First-principles data

r2SCAN gives tetragonal Mg16Co15InGe16 (I-42m, #121) (remark: the magnetic order is undecided) a largest atomic moment of 1.08 μB, a magnetisation of 0.00 T and a size of the spin polarisation at Fermi level of 0.00 %.
r2SCAN predicts that a neutral O monovacancy (V_O) in orthorhombic calcium zirconate has a change of the net moment by a vacancy of 0.00 μB.
HSE06 predicts that monoclinic Mg3TeSe2 (Cc, #9) has a formation energy of -1.28 eV per atom.
r²SCAN+rVV10 predicts that monoclinic K2Ag2SnSe4 (P2/c, #13) has a bulk modulus of 28 GPa.
r2SCAN gives GaAl3As4 (I-43m) a density of 4.09 g/cm³, an energy above competing phases of 2 meV/atom and a cohesive energy of 3.72 eV/atom.
r²SCAN+rVV10 gives monoclinic Hf4ON (P21/c, #14) a net magnetic moment of 0.00 μB per atom.
the study of a defect (r²SCAN+rVV10, against HSE06's band edges) predicts that As incorporated on the Se sublattice (As_Se) in orthorhombic Ge4Se9 (Pca21, #29) has a defect's formation energy in mid-gap, under the growth that favours it of 1.53 eV.
r2SCAN predicts that a neutral O vacancy in TaVO4 (I41md) has a change of the net moment by a vacancy of 2 μB.
r2SCAN predicts that trigonal Ti3CN2 (P-3m1, #164) has a net magnetic moment of 0.00 μB per atom.
r2SCAN predicts that rhombohedral TiVI6 (10-17) (R3, #146) (remark: may be polar) has a surface energy of 0.11 J/m².
r2SCAN gives monoclinic CaZn3O4 (010) (Cm, #8) a surface energy of 0.77 J/m².
HSE06 predicts that CuMg2InSe4 (Pmn21) has a calculated band gap of 1.89 eV.
PBEsol, with HSE06's band energies gives tetragonal Ga3AlP4 (I-42m, #121) (carriers: electrons) an acoustic phonons' share of the electrons' resistance, to the nearest 5% of 25 % and an electrons' density-of-states mass on HSE06's bands of 1.32 mₑ.
r2SCAN gives cuprite (cuprous oxide) a calculated least direct gap of 0.79 eV. When Cu2O (Pn-3m) is measured, the band gap is 2.17 eV (cuprite, single crystal, 1.2 K, optical absorption).
PBEsol gives the (311) surface of Zr4Pd2O (Fd-3m) a surface energy of 1.92 J/m².
RPBE predicts that B20 cobalt monosilicide (remark: +2.85 eV on another face) has an adsorption energy of C less that of O by RPBE of 3.06 eV.
the study of doping limits (r²SCAN+rVV10, against HSE06's band edges) gives monoclinic CdBe2Te3 (Cc, #9) a p-type doping limit above the valence-band top of -0.69 eV and a n-type doping limit below the conduction-band bottom of 0.88 eV.
r2SCAN gives Hf3ZrC2 (R-3m) a volume of 16.6 Å³ per atom.
r²SCAN+rVV10 gives Nd5As2O10Cl (C2/m) (remark: 4f moments left out) a net magnetic moment of 0.00 μB per atom.
r²SCAN+U gives triclinic Fe11Ti5O24 (P1, #1) a volume of 10.4 Å³ per atom.
r2SCAN gives tetragonal Au2ZnAl (110) (P4mm, #99) a work function of 4.76 eV.
r2SCAN predicts that the (001) surface of Ni3Sn4 (C2/m) (no spin) has a surface energy of 0.98 J/m².
r²SCAN+rVV10 gives the (10-1) surface of La2GaN3 (C2/c) an ionization potential of 3.41 eV.
r²SCAN (on a learned potential's structures, which DFT didn't relax again where its forces were small, with any size correction from that potential's own relaxations) predicts that Ba8PtO2 (C2/m) has a migration barrier for interstitial Cu along the easiest path of 0.429 eV.
r2SCAN gives orthorhombic Sc7Co2Te2 (031) (Imm2, #44) a surface energy of 0.98 J/m².
r2SCAN predicts that rhombohedral CdAl10O16 (0001) (R3m, #160) has a surface energy of 1.24 J/m².
r²SCAN+rVV10 predicts that monoclinic Sr5Ge2N6 (C2/c, #15) has a density of 4.94 g/cm³, an energy above competing phases of -25 meV/atom and a cohesive energy of 4.46 eV/atom.
r²SCAN+rVV10 predicts that orthorhombic Gd2Te5 (Cmcm, #63) has an elongation of the equilibrium shape of 1.02, a flatness of the equilibrium shape of 2.84, a share of the equilibrium shape on its main form of face of 55 %, a mean surface energy of the equilibrium shape of 0.35 J/m², a formation energy of a 5 nm particle of -1.123 eV per atom and a sphericity of the equilibrium shape of 0.77.
a learned potential, quasi-harmonic to first order, on a structure that the potential relaxed and DFT didn't gives cubic Ti7TaC8 (Fm-3m, #225) a mean linear thermal expansion at 300 K by a learned potential of 5.3 10⁻⁶/K, a mean linear thermal expansion from 300 to 1000 K by a learned potential of 6.8 10⁻⁶/K, a mean Grüneisen parameter at 300 K by a learned potential of 1.56, a thermal pressure coefficient at 300 K by a learned potential of 4.30 MPa/K, a thermal expansion along a at 300 K by a learned potential of 5.3 10⁻⁶/K and a thermal expansion along b at 300 K by a learned potential of 5.3 10⁻⁶/K.
a hydrogen-like model (on r²SCAN+rVV10's band mass) gives Te on Ag's site in Ag2HgGeTe2Se2 (C2) (remark: a hydrogen-like estimate) a defect's donor level by DD-RSH-CAM, below the conduction-band bottom of 0.01 eV and a defect's deepest level by DD-RSH-CAM, from the nearer band edge of 0.01 eV.
r2SCAN gives tetragonal SrCu11 (I41/amd, #141) a volume of 13.7 Å³ per atom.
r²SCAN+rVV10 predicts that monoclinic MnAlCl6 (001) (C2, #5) has an ionization potential of 7.00 eV.